First-principles data

DSH run on Al2TeS4 (space group C2/m), +1.5% shear strain between [010] and [100] finished: theoretical energy gap = 2.92 eV
HSEsol run on trigonal CoAuCu3In (space group P3m1, #156), on the lattice of PdAuCu3In finished: theoretical energy gap = 0.00 eV
HSE run on orthorhombic KU2S6 (space group Immm, #71) finished: theoretical energy gap = 0.00 eV
HSE06+D3 run on monoclinic CCl3F3Si (space group C2/m, #12) finished: theoretical energy gap = 7.87 eV
PBEsol+DMFT run on MgYRh2Sn2 (space group P-3m1) finished: theoretical energy gap = 0.00 eV
HSE06+D3(BJ) run on TlGaSTe (space group P3m1) finished: theoretical energy gap = 0.00 eV
vdW-DF2 run on rhombohedral perovskite BiAlO3, +1% biaxial strain in the (10-10) plane finished: theoretical energy gap = 3.09 eV
vdW-DF-C09 run on monoclinic AsS2 (space group C2/m, #12), +2% uniaxial strain along [010], other dimensions held finished: theoretical energy gap = 0.76 eV
HSE run on rock-salt KBr (space group Fm-3m, #225), +3% uniaxial strain along [111] finished: theoretical energy gap = 5.48 eV; vs experimental value: unstrained KBr (Fm-3m): band gap 7.4 eV
HSE run on cubic LaC2 (space group Fm-3m, #225) finished: theoretical energy gap = 0.00 eV; vs experimental value: LaC2 (I4/mmm): band gap 0 eV (a metal, no gap)
HSEsol run on Mg3Pd4In2 (space group P-3m1) finished: theoretical energy gap = 0.00 eV
HSE run on tetragonal HgVC4N4S4 (space group I-4, #82) finished: theoretical energy gap = 0.55 eV
HISS run on rhombohedral K3Ag3SbAs (space group R3m, #160) finished: theoretical energy gap = 2.00 eV
mBEEF run on cubic SrTiO3 (space group Pm-3m), +2.4% biaxial strain in the (111) plane, other dimensions held finished: theoretical energy gap = 2.14 eV; vs experimental value: unstrained SrTiO3 (Pm-3m): band gap 3.2 eV (powder, photoelectrochemical photocurrent spectrum)
GGA-PBEsol run on orthorhombic NdGaO3 (space group Pnma, #62), +3% biaxial strain in the (001) plane, other dimensions held (remark: doubtful: the run may have ended in a false, metastable or unconverged electronic or spin state) finished: theoretical energy gap = 0.00 eV; vs experimental value: unstrained NdGaO3 (Pnma): band gap 3.8 eV (single crystal)
HSE06+D3 run on HfSe3 (space group P21/m) finished: theoretical energy gap = 1.01 eV; vs experimental value: band gap 1.02 eV